DFT results

| Crystal | Space group | Case | experiment | Functional | Volume [Å³/atom] |
|---|---|---|---|---|---|
| Ge$_2$N$_2$O | Cmc2$_1$ | +2% biaxial strain in the (100) plane | unstrained Ge2N2O (Cmc21): volume 13.68 Å³/atom (diffraction) | DFT (PBE) | 14.7 |
| GeBi3GaTe7 | P3m1 | - | - | rVV10 | 33.2 |
| CrV$_2$Li$_6$F$_{18}$ | C2/m | - | - | PBE+U | 11.0 |
| Ge$_6$SiC$_5$ | Cm | at 12 GPa | - | r2SCAN meta-GGA | 12.3 |
| W$_2$NaS$_4$ | P2/m | - | - | DFT (PBE) | 19.6 |
| Mn$_2$Ba$_2$O$_5$ | Ima2 | - | - | PBE+U | 15.5 |
| ZrHfCo$_4$Si$_4$ | C2/m | +1% uniaxial strain along [100] | - | DFT (PBEsol) | 13.1 |
| beta-tin-type InSb | I-4m2 | +0.8% biaxial strain in the (001) plane | unstrained InSb (F-43m): volume 33.85 Å³/atom (diffraction) | r2SCAN meta-GGA | 27.8 |
| In$_2$PAs | P$\bar{4}$m2 | - | - | DFT (PBE) | 28.0 |
| SrCaZr2O6 | P4/mmm | - | - | rigid-ion Morse (force field) | 14.2 |
| Ti$_5$C$_2$N$_3$ | R$\bar{3}$m | -1% biaxial strain in the (0001) plane | - | DFT (PBEsol) | 9.4 |
| Ti3Bi | P63/mmc | - | - | PET-MAD-S 1.6 (machine-learned potential) | 18.7 |